DFT results

formula, space group, system, method, volume [Å^3/atom], measured
OsO2, P42/mnm, -, PBEsol, 10.6, volume 10.75 Å³/atom (diffraction)
trigonal GaBNP, P3m1, -, PET-OMAD-S (machine-learned potential), 11.7, -
cubic Tl₂SiF₆, Fm3̄m, -, r2SCAN, 16.6, -
NaCl-type ScS, -, "ε_[001] = +2.4%, uniaxial", PET-MAD-S 1.6 (machine-learned potential), 18.0, unstrained ScS (Fm-3m): volume 17.23 Å³/atom (diffraction)
BeZnS2, P-4m2, +0.5% uniaxial strain along [100], PET-OMat-S (machine-learned potential), 17.2, -
antifluorite Li2Te, Fm-3m, at 1.5 GPa, PBEsol+D3(BJ), 20.2, Li2Te (Fm-3m) at ambient pressure: volume 22.93 Å³/atom (diffraction)
hexagonal ordered Nb₀.₅Ta₀.₅Co₃, P6̄m2, -, r2SCAN, 11.7, -
tetragonal WSiAs, P4/nmm, -, PET-MAD-S 1.6 (machine-learned potential), 15.3, -
rhombohedral CdI₂, R3̄m, -, vdW-DF-cx, 35.5, CdI2 (P3m1): volume 35.47 Å³/atom (diffraction)
tetragonal ordered Ga₀.₅Al₀.₅N, P4/mmm, "ε_[110] = +1.5%, uniaxial", revPBE+D3(BJ), 8.8, -
cubic SrF₂, -, -, PBE, 16.8, volume 16.26 Å³/atom (diffraction)
tetragonal AlBN₂, P4̄m2, -, optB88-vdW, 8.2, -